Computed values

At the PET-MAD-S 1.6 (machine-learned potential) level, Au2InNiSn (P3m1) (at 4.5 GPa) shows an average volume per atom of 18.9 Å^3/atom.
According to RPBE, AlB3N2As2 (R3m) has a DOS within ~0.2 eV of EF of 0.035 states/eV per atom.
According to SevenNet-l3i5 (machine-learned potential), AlAs3GaIn (P3m1) has a wavenumber of the lowest-lying optical phonon at the Brillouin zone centre (negative if imaginary) of 49.01 cm^-1.
At the DFT-PBE level, Mg4O8SiSn (F-43m) (-1.5% biaxial strain in the (001) plane) shows a conduction-band effective mass of 0.33 m0.
According to MEAM (force field), CoNi3Al4 (Im-3m) has an average volume per atom of 11.9 Å^3/atom.
At the DFT (LDA) level, tin antimonide (P-6m2) shows a DOS within ~0.2 eV of EF of 0.539 states/eV per atom.
At the DFT-r2SCAN level, epsilon-iron monosilicide (P213) (-1.6% uniaxial strain along [111]) (remark: without LO-TO splitting) shows a highest Γ-point phonon frequency of 505 cm^-1. When unstrained FeSi (cubic B20, P213) is measured, the highest zone-centre phonon is 454 cm⁻¹ (single crystal, 4 K, far-infrared reflectivity).
At the SevenNet-l3i5 (machine-learned potential) level, Ba3CdF8 (Pm) (+1.2% uniaxial strain along [100]) shows an energy relative to the unstrained structure of 0.442 meV per atom and a σ (uniaxial, tension positive) of 0.654 GPa.
According to DFT-PBE, 2H-CuGaO2 (P63/mmc) (+1.6% biaxial strain in the (0001) plane) has an average volume per atom of 11.7 Å^3/atom. In experiments on unstrained CuGaO2 (R-3m), the volume is 11.32 Å³/atom (diffraction).
According to DFT-PBEsol, diyttrium tricarbide (I-43d) (+1.5% biaxial strain in the (001) plane) has a computed band gap of 0.00 eV. Measurements on unstrained Y2C3 (I-43d) find a band gap of 0 eV (a metal, no gap).
At the SevenNet-l3i5 (machine-learned potential) level, Zr2V2WRe (C2/m) shows an average volume per atom of 17.4 Å^3/atom.
At the optB88-vdW level, silicon dioxide (Pna21) (+2.25% shear strain between [100] and [010]) (remark: doubtful) shows a mh* (harmonic average over directions) of 2.352 m0.
At the DFT-PBEsol level, molybdenum monophosphide (Cmcm) shows a DOS within ~0.2 eV of EF of 0.617 states/eV per atom and an average Fermi velocity of 5.007 10⁵ m/s.
According to DFT-r2SCAN, Al4CuRu (P4/nmm) has an average volume per atom of 16.2 Å^3/atom.
According to DFT-PBE, a sheet of LiGaBr4 has a computed band gap of 2.09 eV.
At the PET-OMat-S (machine-learned potential) level, thorium monosilicide (P63/mmc) (-3% uniaxial strain along [0001]) shows an energy relative to the unstrained structure of 19.27 meV per atom and a σ (uniaxial, tension positive) of -6.580 GPa.
At the BLYP level, CuIr (P-6m2) shows an average volume per atom of 14.2 Å^3/atom.
At the WC level, NiSi4Zr (Amm2) (at 4 GPa) shows an average volume per atom of 13.9 Å^3/atom.
At the SCAN level, Cr7W (P2/m) shows a DOS within ~0.2 eV of EF of 0.631 states/eV per atom.
At the PET-OMat-S (machine-learned potential) level, Ir4Ni2Ge3 (Amm2) shows a bulk modulus of 214 GPa.
At the DFT-PBEsol level, AlGaIn2S6 (Cm) shows a conduction-band effective mass of 0.16 m0.
According to SevenNet-0 (machine-learned potential), TiNiZn2 (P4/mmm) (remark: doubtful: it relaxed to a cell whose proportions differ from the given one's by over 8%) has a bulk modulus of 138 GPa.
According to PBE+U, F6FeKTl2 (Fm-3m) has an a-axis lattice constant of 9.021 Å.
At the DFT-PBE level, ordered Sn0.5Ge0.5 (Cm) (+1% biaxial strain in the (001) plane, other dimensions held) shows a DOS within ~0.2 eV of EF of 0.445 states/eV per atom, an energy relative to the unstrained structure of 1.771 meV per atom and an average in-plane normal stress (+ tensile, − compressive) of 1.289 GPa.
According to DFT-PBE, Na2TaNbO6 (P4/m) (+3% biaxial strain in the (001) plane, other dimensions held) has an energy relative to the unstrained structure of 17.77 meV per atom and an average in-plane normal stress (+ tensile, − compressive) of 7.741 GPa.
At the AM05 level, Ta5Al2C3 (R-3m) (at 16 GPa) shows a DOS within ~0.2 eV of EF of 0.166 states/eV per atom.
At the DFT-PBEsol level, a sheet of ZrPtS2Se2 shows an electron affinity (EA) of 5.00 eV.
At the DFT (LDA) level, tin(IV) sulfide (I-42d) shows a computed band gap of 1.58 eV. Experiment gives SnS2 (P-3m1) a band gap of 2.28 eV (single crystal, p-type, halogen-free vapor transport, 5% excess sulfur).
At the DFT-PBEsol level, rutile WO2 (P42/mnm) shows a DOS within ~0.2 eV of EF of 0.252 states/eV per atom.
At the DFT-PBE level, corundum-type rhodium sesquioxide (+0.5% biaxial strain in the (10-10) plane) shows an average volume per atom of 10.9 Å^3/atom.
According to Tersoff (force field), ordered Ge0.875Si0.125 (P3m1) (-2.25% uniaxial strain along [11-20]) has a wavenumber of the lowest-lying optical phonon at the Brillouin zone centre (negative if imaginary) of 74.73 cm^-1.
According to DFT (LDA), ordered Sn0.875Si0.125 (P3m1) (-0.75% biaxial strain in the (0001) plane) has an average volume per atom of 30.7 Å^3/atom.